First-principles data

Mg2IrO4 [P2/m] by optB88-vdW → density of states within about 0.2 eV of the Fermi level 0.578 states/eV per atom, spin polarisation near the Fermi level -28.52 %, largest spin moment on one atom 0.336 μB
WCo₂Pt [I4̄m2, #119], AFM stacking of FM (100) layers by OFR2 → net moment 0.00 μB/atom
La5As4Sb [Immm] by DFT-PBEsol → volume 29.5 Å³/atom
CaRuFeP₂ [I4̄m2, #119] by TM → computed band gap 0.00 eV
V₃Cr₂C₂N₃ [R3m, #160] by DFT-PBEsol → energy of formation -0.66 eV/atom
Ta₅Re₃ [P4/mmm, #123] by hybrid DFT (HSE06) (remark: without LO-TO splitting) → top optical phonon 224 cm-1
S [C2/c, #15], -1.5% biaxial strain parallel to (100) by HSE06+D3 → lattice constant a 12.99 Å, lattice constant b 10.37 Å, lattice constant c 8.581 Å, density 1.928 g/cm³, mean distance to the nearest neighbour 2.026 Å, shortest distance from S to its first shell of neighbours 2.020 Å; vs lab value: unstrained S (rhombic α, Fddd): density = 2.07 g/cm³ (293 K)
AlIn4Sb3As2 [R3m] by PET-OMat-S (machine-learned potential) (remark: without LO-TO splitting) → top optical phonon 335 cm-1
Bi2CN2O2 [P-3m1], +1.2% biaxial strain in the (10-10) plane by BEEF-vdW → computed smallest direct gap 2.305 eV
C₁₄H₂₀MnN₂S₁₀ [P1̄, #2] by mTASK → computed band gap 2.26 eV
In₃Al₄AsBi₆ [R3m, #160], ε_[0001] = -0.8%, uniaxial by PET-OMat-S+D3(BJ) (machine-learned potential) → volume 33.3 Å³/atom
SiBi₄Te₇ [P3̄m1, #164] by rev-vdW-DF2 → volume 33.0 Å³/atom
delta′-Ti₂N, +0.75% biaxial strain parallel to (110) by GFN1-xTB (tight binding) → volume 12.3 Å³/atom; vs lab value: unstrained Ti2N (I41/amd): volume = 12.58 Å³/atom (diffraction)
SnSb₃ [R3̄m, #166] by revTPSS → energy of formation -0.03 eV/atom
MoW₂Se₄Te₂ [P3m1, #156] by rVV10 → computed smallest direct gap 0.836 eV
C₆H₄ClBi₃ [P1̄, #2] by PET-MAD-S 1.6+D3(BJ) (machine-learned potential) (remark: without LO-TO splitting) → top optical phonon 3148 cm-1
TaW3SSe7 [P3m1], -1.5% uniaxial strain along [11-20] by r²SCAN+D3(BJ) → density of states within about 0.4 eV of the Fermi level 0.198 states/eV per atom, energy relative to the unstrained cell 2.793 meV/atom, uniaxial stress, positive in tension -2.924 GPa
V₂Al [Cmcm, #63] by DFT (r2SCAN) → lattice constant a 4.251 Å, lattice constant b 9.392 Å, lattice constant c 4.162 Å, density 5.151 g/cm³, mean distance to the nearest neighbour 2.558 Å
Ag2NiAl3 [P3m1] by MACE-MPA-0 (machine-learned potential) → energy of formation -0.07 eV/atom
Mg₂HgS₂Te [Cmc2₁, #36] by PET-OMat-S (machine-learned potential) (remark: without LO-TO splitting) → top optical phonon 331 cm-1
ordered Hf₀.₅Ti₁.₅P [I4mm, #107] by DFT (r2SCAN) → density of states within about 0.2 eV of the Fermi level 0.502 states/eV per atom, shear modulus (Hill average) 89.19 GPa, Young's modulus (Hill average) 226.1 GPa, elastic constant C11 241.8 GPa, elastic constant C12 132.8 GPa, elastic constant C13 97.04 GPa
skippenite (Bi₂Se₂Te) [R3̄m, #166], +4.5% biaxial strain parallel to (112̄0) by DD-r²SCANH → computed band gap 1.19 eV; vs lab value: unstrained Bi2Se2Te (alloy, R-3m): band gap = 0.25 eV (ARPES at 10-80 K)
LaInCu2Te4 [P2/m] by DFT (r2SCAN) → density 6.214 g/cm³, mean distance to the nearest neighbour 2.707 Å, lattice constant a 7.147 Å, lattice constant b 4.394 Å, lattice constant c 7.624 Å, β of the conventional cell 95.96 °
Nb₃Co₈Pt [P3m1, #156], at a pressure of 3 GPa by DFT-PBEsol → density of states within about 0.4 eV of the Fermi level 1.301 states/eV per atom, spin polarisation near the Fermi level -6.47 %, largest spin moment on one atom 0.608 μB
ordered CoNiGe₀.₅Si₀.₅ [P4mm, #99] by SevenNet-l3i5 (machine-learned potential) → energy of formation -0.37 eV/atom
Si3C2Sn [P3m1], +0.75% biaxial strain in the (0001) plane by MACE-MPA-0 (machine-learned potential) → energy relative to the unstrained cell 0.978 meV/atom, mean in-plane stress, positive in tension 1.351 GPa
W₂Fe₃As [P6₃/mmc, #194], all spins aligned parallel by DFT-PBEsol → volume 12.3 Å³/atom
CoMn₂Ni₆ [C2/m, #12] by SevenNet-0 (machine-learned potential) → energy of formation 0.00 eV/atom
NiSiP2 [P-4m2], +1% biaxial strain in the (001) plane, other dimensions held by MS2 → density of states within about 0.2 eV of the Fermi level 0.415 states/eV per atom, mean Fermi velocity 4.854 10⁵ m/s
YAg2Ga2 [I4/mmm], at 7.5 GPa by hybrid DFT (HSE06) → density of states within about 0.2 eV of the Fermi level 0.374 states/eV per atom
Co₃Ni₂ [P4/mmm, #123] by DFT (r2SCAN) → net moment 1.41 μB/atom; vs lab value: Co0.6Ni0.4 (alloy, Fm-3m): saturation moment per atom = 1.33 μB
InAl₂Sb₃ [Imm2, #44], [010]–[100] shear strain: +2.25% by DFT (r2SCAN) (remark: doubtful) → mean electron mass 0.17 m_e